DFT results

formula  symmetry  case  method  remark  top zone-centre optical mode [1/cm]  observed
FeLiCs₂F₆  P3̄m1, No. 164  -  DFT (PBE)  without LO-TO splitting  529  -
Na2ClBr  R-3m  +1% biaxial strain in the (10-10) plane  DFT (PBE)  without LO-TO splitting  195  -
Co₆WTa  P6̄m2, No. 187  -  EAM (force field)  without LO-TO splitting  299  -
low quartz (SiO₂)  -  (0001) in-plane biaxial strain of -3%  non-SCC DFTB (tight binding)  without LO-TO splitting  1167  unstrained SiO2 (P3221): highest zone-centre phonon 1157 cm⁻¹ (1.5 K, infrared reflectivity fit)
otavite (CdCO3)  R-3c  -  DFT (PBEsol)  without LO-TO splitting  1389  highest zone-centre phonon 1393 cm⁻¹ (powder, Raman at ambient conditions)
SnSi  Pmma  -  PET-OMAD-S (machine-learned potential)  without LO-TO splitting  420  -
CsAgMoS4  F-43m  -  DFT (PBEsol)  without LO-TO splitting  508  -
SnMgS₂  P4/nmm, No. 129  -  rVV10  without LO-TO splitting  374  -
omega-Hf  -  -  DFT (PBEsol)  without LO-TO splitting  121  -
wurtzite InSb  -  uniaxial strain ε = +0.8% along [11̄00]  DFT (PBE)  without LO-TO splitting  166  unstrained InSb (zincblende, F-43m): highest zone-centre phonon 179.6 cm⁻¹ (300 K, polarized micro-Raman)
CuPt-ordered GaInAs₂  R3m, No. 160  +2% (0001) biaxial strain, out-of-plane dimension fixed  DFT (PBEsol)  without LO-TO splitting  233  -
RbO  P6̄2m, No. 189  -  DFT (PBEsol)  without LO-TO splitting  857  RbO (Immm): highest zone-centre phonon 782 cm⁻¹ (powder, Raman)
nitratine (NaNO₃)  R3̄c, No. 167  under an applied pressure of 2 GPa  PET-OMat-S (machine-learned potential)  without LO-TO splitting  1389  NaNO3 (R-3c): highest zone-centre phonon 1384 cm⁻¹ (powder, film, micro-Raman)
Cd₂SSe  P4/mmm, No. 123  uniaxial strain ε = -0.8% along [001]  DFT (PBEsol)  without LO-TO splitting  210  -
BiLiO₃  R3̄, No. 148  -  DFT (r2SCAN)  without LO-TO splitting  563  -
Ba2TiMoO6  Fm-3m  -  CHGNet 0.3.0 (machine-learned potential)  without LO-TO splitting  676  -
Sn₂SrCaO₆  P4/mmm, No. 123  -  DFT (LDA)  without LO-TO splitting  817  -
AlGaInSb₃  P3m1, No. 156  -  DFT (PBE)  without LO-TO splitting  302  -
GeS  -  freestanding sheet  rVV10  without LO-TO splitting  319  -
MgPb  Pmma  +3% biaxial strain in the (001) plane  MACE-MPA-0 (machine-learned potential)  doubtful: the result may have an error that comes from the set-up or the analysis; without LO-TO splitting  155  -
Ag₂KPS₄  I4̄2m, No. 121  -  DFT (LDA)  without LO-TO splitting  529  -
Cd₄TeS₃  P4̄3m, No. 215  -  PET-MAD-S 1.6+D3(BJ) (machine-learned potential)  without LO-TO splitting  272  -
HfZrO4  P-4m2  -1.6% biaxial strain in the (001) plane  DFT (PBEsol)  without LO-TO splitting  690  -
MoTi₅C₆  C2/m, No. 12  -  GFN1-xTB (tight binding)  without LO-TO splitting  601  -